Simulation summary

HSE06 gives C9H15NO (space group P2_1) a calculated minimum direct band gap of 6.45 eV and a calculated energy gap including spin-orbit interaction of 6.41 eV.

r2SCAN+rVV10 predicts that BaSrS2 (space group P4/mmm) has a calculated minimum direct band gap of 2.60 eV.

r2SCAN+rVV10 predicts that Cs2CuCl3F (space group Immm) has a calculated minimum direct band gap of 0.95 eV.

HSE06 predicts that C4H16N10O6S (space group P-1) has a calculated minimum direct band gap of 5.24 eV and a calculated energy gap including spin-orbit interaction of 5.19 eV.

HSE06 gives Rb2NaEuCl6 (space group Fm-3m) a calculated minimum direct band gap of 2.64 eV.

r2SCAN+rVV10 gives C10H13ClN4O3 (space group P-1) a calculated minimum direct band gap of 4.06 eV.

HSE06 gives Cs3Hg2Cl7 (space group I4/mmm) a calculated minimum direct band gap of 2.88 eV, a calculated energy gap including spin-orbit interaction of 1.49 eV and a calculated min. direct gap (incl. SOC) of 2.81 eV.

HSE06 gives Tl2AsF5 (space group Cmcm) a calculated minimum direct band gap of 4.71 eV, a calculated energy gap including spin-orbit interaction of 4.50 eV and a calculated min. direct gap (incl. SOC) of 4.50 eV.

HSE06 gives LiPd2S3 (space group R-3m) a calculated minimum direct band gap of 1.20 eV and a calculated energy gap including spin-orbit interaction of 1.19 eV.

r²SCAN predicts that MgGa2O4 (magnesium gallate) (space group Cm) has a calculated minimum direct band gap of 3.38 eV.

HSE06 gives SbNSe (space group P2_1/c) a calculated minimum direct band gap of 2.17 eV, a calculated energy gap including spin-orbit interaction of 1.66 eV and a calculated min. direct gap (incl. SOC) of 2.13 eV.

r²SCAN gives Ag2BiScS4 (space group P2/m) a calculated minimum direct band gap of 1.63 eV and a calculated energy gap including spin-orbit interaction of 0.84 eV.

HSE06 gives C14H11N3S (space group C2) a calculated minimum direct band gap of 3.42 eV and a calculated energy gap including spin-orbit interaction of 3.34 eV.

HSE06 predicts that Rb2OsBr4Cl2 (space group C2/m) has a calculated minimum direct band gap of 1.58 eV.

HSE06 predicts that (NH4)2TiF6 (ammonium fluorotitanate) (space group P-3m1) has a calculated minimum direct band gap of 7.18 eV and a calculated energy gap including spin-orbit interaction of 7.13 eV.

r2SCAN+rVV10 predicts that K2CdBiH (space group P2_1/m) has a calculated minimum direct band gap of 0.94 eV and a calculated energy gap including spin-orbit interaction of 0.61 eV.

HSE06 predicts that C16H20Cl2N4O4 (space group C2) has a calculated minimum direct band gap of 4.62 eV and a calculated energy gap including spin-orbit interaction of 4.51 eV.

HSE06 predicts that Ba2MgNpS5 (space group Cmc21) has a calculated minimum direct band gap of 2.60 eV.

HSE06 predicts that K2Ni2US4 (space group C2/m) has a calculated minimum direct band gap of 1.79 eV.

GW (G0W0@r2SCAN) predicts that InGa3O6 (space group Cm) has a calculated minimum direct band gap of 4.17 eV, a spectral weight of the quasiparticle peak at the VBM of 0.77, a Z factor at the conduction band edge of 0.84, a calculated energy gap including spin-orbit interaction of 3.89 eV and a calculated min. direct gap (incl. SOC) of 4.17 eV. Measurements on In0.5Ga1.5O3 (alloy, monoclinic beta-Ga2O3 type (dominant), C2/m) find a band gap of 4.55 eV (film).

r2SCAN+rVV10 predicts that C12H12N2O2S (space group P-1) has a calculated minimum direct band gap of 2.24 eV.

HSE06 gives Y2(CN2)3 (yttrium carbodiimide) (space group R-3c) a calculated minimum direct band gap of 5.32 eV and a calculated energy gap including spin-orbit interaction of 5.22 eV.

r2SCAN+rVV10 gives K3Nd2YSe6 (space group C2/m) (remark: 4f levels left out) a calculated minimum direct band gap of 2.61 eV.

HSE06 gives Li4NiMoO6 (space group C2) a calculated minimum direct band gap of 3.06 eV.